Calculations on a substitutional In impurity at the Si site (In_Si) in thortveitite-type yttrium disilicate (on 1 of 6 sublattice sites) with PBEsol yield a total magnetic moment per cell of 0.999 Bohr magnetons and a highest spin magnetic moment among all atomic sites of 0.313 Bohr magnetons.
With PET-OMat-S (machine-learned potential), we obtain for a (100)-oriented tetragonal CeCo2Si2 surface [I4/mmm, No. 139] (7.8 Å thick) a surface energy σ of 1.6 J/m².
With PBEsol, we obtain for CrB-type scandium monosilicide a cell parameter a of 3.948 Å, a lattice parameter b of 9.818 Å, a unit-cell edge length c of 3.634 Å, a ρ of 3.444 g cm⁻³, an average nearest-neighbor distance of 2.581 Å and a minimum interatomic distance of 2.420 Å. When it is measured, a = 3.988, b = 9.882, c = 3.659 Å (powder, experimental cell quoted from ICSD 42946, on the paper's own axes) and the density is 3.36 g/cm³ (CrB type).
Calculations on a (11-20)-oriented trigonal Co2NiSi6 surface [P-3m1, No. 164] (7.5 Å thick) with LDA yield a calculated Eg of 0.0 eV.
Calculations on 2H-tantalum disulfide [P63/mmc, No. 194] with PBE+D3(BJ) yield a formation energy per atom of -1.2 eV per atom. Measurements on it find a formation enthalpy of -354 kJ/mol (powder, Kubaschewski's thermochemical tables).
With LDA (VWN), we obtain for hexagonal AgMg3 [P63/mmc, No. 194] a calculated Eg of 0.0 eV. In the lab, AgMg3 (phase not stated) shows a band gap of 0 eV (metallic, no gap).
Calculations on orthorhombic ordered InSe0.5S0.5 [Pmn21, No. 31] with PBE yield a hole effective mass mh* harmonically averaged over directions of 0.621 m0.
Calculations on Au substituting for Cu (site 1 of 3) in AgCu5Sn2 [Amm2] (10% Au) with RPBE yield an electronic density of states near the Fermi level (within about 0.4 eV) of 0.267 states/eV per atom.
With PBE+U, we obtain for YCrO3 [Pnma] (remark: not the ground state) a highest spin magnetic moment among all atomic sites of 2.866 Bohr magnetons. In experiments on it, the ordered moment is 2.96 μB (for Cr, 4.2 K).
With PBEsol, we obtain for a (110)-oriented CsCl-type rubidium iodide surface [Pm-3m, No. 221] (18.5 Å thick) a valence band maximum below the vacuum level of 5.0 eV. In experiments on RbI (Fm-3m), the ionisation energy is 7.12 eV (photoelectric threshold).
Calculations on trigonal ordered In0.25Ga0.75Te0.5Se0.5 [P3m1, No. 156] with r2SCAN+D3(BJ) yield a formation energy per atom of -0.5 eV per atom.
Calculations on orthorhombic TiNbO4 [Cmmm, No. 65] with PBEsol yield an electronic density of states near the Fermi level (within about 0.2 eV) of 0.577 states/eV per atom.
With rev-vdW-DF2, we obtain for orthorhombic ordered SnS0.5Se0.5 [Amm2, No. 38] an average volume per atom of 26 Å³ per atom.
Calculations on a substitutional Cl impurity at the O site (Cl_O) (4-fold site) in M'-yttrium tantalate [P2/c, No. 13] (on 1 of 16 sublattice sites) with SevenNet-0 (machine-learned potential) yield a substitution energy E_sub of 4.4 eV.
Calculations on a neutral Pd vacancy (site 2 of 3) in vysotskite (PdS) [P42/m] (32-atom cell) with PBE yield an average outward relaxation of the first-neighbor shell around the defect of 0.035 Å and a maximum atomic displacement in the host lattice of 0.057 Å.
Calculations on a neutral Ta-on-Nb antisite (Ta_Nb) in hexagonal ordered Ta0.5Nb0.5C [P-6m2, No. 187] (relative to the pure elements, supercell of 32 atoms) with r2SCAN (remark: doubtful: it includes the strain energy of another functional's geometry) yield an E_f of -0.2 eV.
Calculations on a (010)-oriented monoclinic Si2GeC surface [Cm, No. 8] (5.2 Å thick) with PBEsol yield an average nearest-neighbor distance of 2.011 Å, a film thickness (nucleus to nucleus) of 4.691 Å and a minimum interatomic distance of 1.805 Å.
With PBE, we obtain for hexagonal SiAs2O7 [P63/m, No. 176] a formation energy per atom of -1.5 eV per atom.
With PBEsol, we obtain for a (100)-oriented monoclinic CoNiGeSi surface [P21, No. 4] (9.0 Å thick) an average nearest-neighbor distance of 2.279 Å, a film thickness (nucleus to nucleus) of 8.383 Å and a minimum interatomic distance of 2.195 Å.
With LDA, we obtain for a nanosheet of 2H-tungsten disulfide (1 ML) a cleavage energy Ecl of 0.2 J/m².
Calculations on a (110)-oriented zinc-blende cadmium selenide surface (8.8 Å thick) with PET-MAD-S 1.6 (machine-learned potential) yield a surface energy σ of 0.4 J/m².
Calculations on zinc-blende Si0.5Ge0.5 [F-43m, No. 216] with PBE yield an isotropic shear modulus μ (Hill approximation) of 55.41 GPa, an E_Hill of 133.3 GPa, a Poisson's ratio from the Hill-averaged bulk and shear moduli of 0.203, a vL (polycrystal) of 6.270 km s⁻¹, a transverse elastic wave velocity in the polycrystal of 3.827 km s⁻¹ and a Debye temperature (elastic) of 448.4 K.
Calculations on a (0001)-oriented α-zirconium surface (12.8 Å thick) with PBEsol yield a surface energy σ of 1.8 J/m². When Zr (α (hcp), P63/mmc) is measured, the mean surface energy is 1.9 J/m².
Calculations on triclinic ordered InP0.5As0.5 [P1, No. 1] with RPBE (remark: doubtful: the gap is so narrow that the bands may be inverted) yield a hole effective mass mh* harmonically averaged over directions of 0.051 m0.